{"compound": "MgGeN2", "space_group": "P21/c", "system": "+2% biaxial strain in the (010) plane", "method": "DFT-HSE06", "theoretical band gap [eV]": 3.59, "measured": "MgGeN2 (Pna21): band gap = 4.28 eV (film, optical transmittance)"}
{"compound": "PbSiS4", "space_group": "P-4m2", "method": "DFT (LDA)", "formation energy [eV per atom]": -0.26}